{"formula": "Zn2SnO4", "sg": "Pbam", "case": "(010) surface, 14.6 Å film", "experiment": "Zn2SnO4 (Fd-3m): electron affinity = 4.1 eV", "xc": "MS2", "EA [eV]": 4.72}
{"formula": "zinc metavanadate", "sg": "C2", "case": "Va_Zn (q = 0) defect, 36-atom cell", "xc": "AM05", "total magnetic moment per cell [μB]": 2, "largest on-site spin moment [μB]": 0.250}
{"formula": "PtNiGe₂ (010)", "sg": "Pmc2₁", "case": "5.9 Å film", "xc": "LDA", "E_surf [J m-2]": 2.03}
{"formula": "gold (001)", "case": "12.2 Å film", "experiment": "Au (Fm-3m): mean surface energy = 1.37 J/m²", "xc": "PBEsol", "E_surf [J m-2]": 1.17}
{"formula": "vacancy-ordered double perovskite cesium tin(IV) chloride (111)", "case": "18.6 Å film", "xc": "revPBE", "VBM depth below vacuum [eV]": 6.77}
{"formula": "PtNiSi", "sg": "I-4m2", "case": "neutral Ni-on-Si antisite, 24-atom cell, from the pure elements", "xc": "PET-OMat-S (machine-learned potential)", "defect formation enthalpy ΔHf [eV]": 2.20}
{"formula": "β-indium monoselenide", "case": "freestanding sheet, 2 layers", "experiment": "bulk InSe (P63/mmc): band gap = 1.27 eV (300 K, optical absorption)", "xc": "PBE+D3(BJ)", "computed energy band gap [eV]": 1.08}
{"formula": "ordered GaTe₀.₅Se₀.₅", "sg": "P-6m2", "case": "Ge_Ga defect (next to 1 Ga and 3 Te), 1 in 16", "xc": "PBE+D3(BJ)", "remark": "doubtful", "ΔE_sub [eV]": 1.00}
{"formula": "Ba₄Nb₂O₉", "sg": "P6₃/m", "case": "Pb_Ba defect (site 3 of 3), 1 in 8", "xc": "PBEsol", "ΔE_sub [eV]": 3.70}
{"formula": "TiNiGe₂ (100)", "sg": "Pmn2₁", "case": "5.8 Å film", "xc": "PBEsol", "E_surf [J m-2]": 1.33}
{"formula": "Pt₇PdGeSi₇", "sg": "Pm", "case": "Vac_Pt (q = 0) defect (site 5 of 7), 32-atom cell", "xc": "PBEsol", "average outward displacement of the defect's nearest neighbors [Å]": -0.115, "maximum displacement of a host atom from its unrelaxed position [Å]": 0.413}
{"formula": "PtNiSi₂", "sg": "Pmn2₁", "xc": "PBE", "remark": "doubtful: it includes the strain energy of another functional's geometry", "E_f [eV atom⁻¹]": -0.53}
{"formula": "MoRh", "sg": "R-3m", "case": "Pt substituting for Rh, under -1% of biaxial strain in the (0001) plane ({111} on the underlying cubic axes), 1 in 16", "xc": "PBEsol", "DOS near EF (about ±0.4 eV) [states/eV per atom]": 0.945}
{"formula": "In₂NAs", "sg": "R3m", "xc": "PBEsol", "mean atomic volume [Å³/atom]": 21.2}
{"formula": "ordered Cd₀.₂Zn₀.₈Se (100)", "sg": "I-4m2", "case": "6.0 Å film", "xc": "LDA", "E_surf [J m-2]": 0.53}
{"formula": "delta-WN", "sg": "P-6m2", "case": "(11-20) surface, 10.0 Å film", "xc": "PBEsol", "DOS near EF (about ±0.2 eV) [states/eV per atom]": 0.483}